Ag5GeO4 (P21/c): calculated and measured properties

Volume. Calculations give 14.55 Å³/atom with r²SCAN and 14.9 Å³/atom with HSE06. Measurements give 14.56 Å³/atom (diffraction).